First-principles data

With r2SCAN+rVV10, we obtain for InAl3AsSb3 (R3m) a mean atomic volume of 28.9 Å^3/atom.

Calculations on Cu2ZnGeTe2Se2 (P1, No. 1) with TPSSh yield a mixing enthalpy with respect to I-4 Cu2ZnGeTe4 and I-4 Cu2ZnGeSe4 of 10.59 meV atom⁻¹.

Calculations on BN (P-6m2) (at 1.5 GPa) with rev-vdW-DF2 (remark: doubtful: two programs disagree under rev-vdW-DF2) yield an average lattice thermal conductivity at 300 K of 255.4 W m-1 K-1, a lattice thermal conductivity κ⊥ (normal to c) at 300 K of 378.9 W m-1 K-1, a c-axis lattice thermal conductivity at 300 K of 8.474 W m-1 K-1 and an average lattice thermal conductivity of the isotopically pure crystal at 300 K of 308.9 W m-1 K-1. In the lab, BN (P63/mmc) at ambient pressure shows a thermal conductivity of 420 W/(m K) (in the basal plane, 295 K, time-domain thermoreflectance). In the lab, BN (hexagonal (α-BN), P63/mmc) at ambient pressure shows a thermal conductivity of 2.9 W/(m K) (along c). In the lab, BN (phase not stated) at ambient pressure shows a thermal conductivity of 60 W/(m K) (ceramic, 298 to 373 K).

With r²SCAN, we obtain for LiAgSc2Te4 (I-4, No. 82) a mass per unit volume of 4.377 g/cm^3, a mean nearest-neighbour (NN) spacing of 2.798 Å, an a of 6.492 Å, a lattice parameter c of 12.88 Å and a ⟨dNN⟩ (Sc site, 4-fold coordination) of 2.793 Å.

With PET-OMAD-S (machine-learned potential), we obtain for Zr2Nb2CN3 (P4mm, No. 99) a C44 of 108.5 GPa, a Hill-averaged Poisson ratio of 0.253, a polycrystalline longitudinal elastic wave velocity vl of 7.520 km/s, a transverse acoustic velocity vT in polycrystalline form of 4.324 km/s and a θD from the mean sound velocity of 636.6 K.

Calculations on Be4ZrTi (Immm, No. 71) with PET-MAD-S 1.6 (machine-learned potential) yield a lowest Γ-point phonon frequency excluding acoustic modes (imaginary reported as negative) of -33.67 cm-1.

With GFN1-xTB (tight binding), we obtain for In5NP2As2 (R3m, No. 160) (-2.4% biaxial strain in the (0001) plane) a total energy per atom referenced to zero strain of 9.378 meV atom⁻¹ and a mean biaxial stress (tension positive) of -2.523 GPa.

Calculations on NbAs (R3m, No. 160) with HSE06 yield a near-Fermi-level density of states (DOS, window half-width ≈ 0.2 eV) of 0.397 states/eV per atom and an average Fermi velocity of 3.898 10⁵ m/s.